rev-vdW-DF2 predicts that In2PdAu3Sn3 [P3m1, no. 156] has a density of electronic states g(E) within roughly 0.2 eV on either side of the Fermi level of 0.354 states/eV per atom. optB88-vdW+SOC gives PtCu5 [P2/m] a density of electronic states g(E) within roughly 0.2 eV on either side of the Fermi level of 0.318 states/eV per atom. DFT-PBEsol predicts that rhombohedral lanthanum ferrite (+2% uniaxial strain along [11-20], other dimensions held) (remark: doubtful: the cells may differ in a second way, such as a distortion that only some of them made, so their differences needn't come from the stated change) has a density of electronic states g(E) within roughly 0.2 eV on either side of the Fermi level of 0.532 states/eV per atom, a spin polarization around the Fermi energy of -65.57 % and an energy difference ΔE with respect to the unstrained lattice of 3.299 meV per atom. DFT-PBEsol predicts that Ni2PtCu4Al3 [P3m1, no. 156] has a density of electronic states g(E) within roughly 0.2 eV on either side of the Fermi level of 0.407 states/eV per atom. AM05 gives VCuO2 [P63/mmc, no. 194] a density of electronic states g(E) within roughly 0.2 eV on either side of the Fermi level of 0.538 states/eV per atom, a spin polarization around the Fermi energy of 6.98 % and a max. atomic spin moment ms of 0.240 Bohr magnetons. AM05 predicts that Pt3Ni [P4/mmm, no. 123] (-0.8% uniaxial strain along [001]) has a density of electronic states g(E) within roughly 0.2 eV on either side of the Fermi level of 1.596 states/eV per atom, a ⟨vF⟩ of 3.149 10⁵ m/s, a spin polarization around the Fermi energy of -18.59 % and a max. atomic spin moment ms of 0.680 Bohr magnetons. Measurements on unstrained Pb2FeTaO6 (alloy, R3m) find an ordered moment of 3.08 μB (for Fe, 10 K, neutron powder diffraction). DFT-r2SCAN predicts that Pb2FeTaO6 (lead iron tantalate) [P4/mmm, no. 123] (-3.6% biaxial strain in the (110) plane) (remark: not the ground state) has a density of electronic states g(E) within roughly 0.2 eV on either side of the Fermi level of 0.089 states/eV per atom, a spin polarization around the Fermi energy of -47.13 %, a max. atomic spin moment ms of 4.058 Bohr magnetons, an energy difference ΔE with respect to the unstrained lattice of 35.83 meV per atom and a mean biaxial stress (tension positive) of -12.78 GPa. GFN1-xTB (tight binding) predicts that Zr2S [P63/mmc, no. 194] has a density of electronic states g(E) within roughly 0.2 eV on either side of the Fermi level of 3.949 states/eV per atom. HSE12 predicts that VCr7 [P4/mmm, no. 123] has a density of electronic states g(E) within roughly 0.2 eV on either side of the Fermi level of 0.435 states/eV per atom. vdW-DF-cx predicts that Ti5SnGa2O2 [Amm2] has a density of electronic states g(E) within roughly 0.2 eV on either side of the Fermi level of 0.554 states/eV per atom. AM05 gives TaPt5 [P-62m] a density of electronic states g(E) within roughly 0.2 eV on either side of the Fermi level of 0.712 states/eV per atom. HSE03 predicts that CoInAl2 [Cmcm] has a density of electronic states g(E) within roughly 0.2 eV on either side of the Fermi level of 0.294 states/eV per atom.